| crystal | space group | theory | remark | volume per atom [A^3/atom] | lab value |
|---|---|---|---|---|---|
| GaZnNb | P4/nmm | PET-OMAD-S (machine-learned potential) | - | 15.4 | - |
| FeB | P-6m2 | rVV10 | - | 8.3 | FeB (Pnma): volume = 8.23 Å³/atom (300 K, diffraction) |
| Zn2TeS | P-4m2 | GGA-PBEsol | - | 23.4 | - |
| Pd8Pt3Mg2 | P-1 | EAM (force field) | - | 15.4 | - |
| Hg2Cu4Si2Te3S5 | Pm | r²SCAN | - | 22.4 | - |
| Ba5Sb4 | Cmce | r²SCAN | - | 41.6 | - |
| AgInAs2 | P-1 | PET-MAD-S 1.6 (machine-learned potential) | doubtful: it relaxed to a cell whose proportions differ from the given one's by over 8% | 23.0 | - |
| Sn2LaLi | Cmcm | r²SCAN | - | 25.3 | - |
| antiperovskite Sr3SnO | Pm-3m | MACE-MPA-0 (machine-learned potential) | - | 27.5 | - |
| Ga4Ag2La3 | C2/m | GGA-PBEsol | - | 22.8 | - |
| Li2MgCoN2 | R3m | HSE | not the ground state | 9.8 | - |
| TaNbPd4 | Cmmm | GGA-PBEsol | doubtful: it relaxed to a cell whose proportions differ from the given one's by over 8% | 15.6 | - |
| Rh3Co3Mn2Ti8 | I4/mmm | GGA-PBEsol | - | 13.3 | - |
| Mo2WSi6 | Fmmm | r²SCAN | - | 13.4 | - |
| CrCoGe | Cmcm | PET-OMat-S (machine-learned potential) | - | 12.2 | CrCoGe (P63/mmc): volume = 12.43 Å³/atom (300 K, diffraction) |
| Ni5CoFe4Mn2 | Pmm2 | GGA-PBEsol | - | 10.6 | - |
| Ti2La4N4Te3S | Amm2 | GGA-PBEsol | - | 19.9 | - |
| Zr6CuGa2 | P-62m | vdW-DF2 | - | 21.5 | - |
| TaLi3O4 | Pmn21 | HSE | - | 11.3 | TaLi3O4 (C2/c): volume = 9.39 Å³/atom (diffraction) |
| Ti3CrCuTe8 | R3m | HSE | - | 26.9 | - |
| LuLiS2 | I41/amd | GGA-PBEsol | - | 18.8 | - |
| BiIn2LiSe2 | I-4m2 | r²SCAN | - | 30.1 | - |
| MoSSe | Pmma | rev-vdW-DF2 | - | 19.2 | - |
| Na3Tl2Br5 | C2/m | r²SCAN | - | 31.2 | - |
| RuSc6Ge2 | P-62m | r²SCAN | - | 20.4 | - |
| Al2GaIn2As5 | Imm2 | GGA-PBEsol | - | 24.8 | - |
| Ta2S5 | C2/c | r²SCAN | - | 22.0 | - |
| GeSn2C3 | P1 | GGA-PBEsol | - | 17.5 | - |
| Ge2Bi3SbTe8 | Pm | r2SCAN+rVV10 | - | 32.3 | - |
| Au2CoY8 | C2/m | r²SCAN | - | 26.4 | - |
| Sn2CdZnSb4 | I-4 | PET-MAD-S 1.6 (machine-learned potential) | - | 33.1 | - |
| Ge3Si4C3 | Cm | r²SCAN | - | 14.3 | - |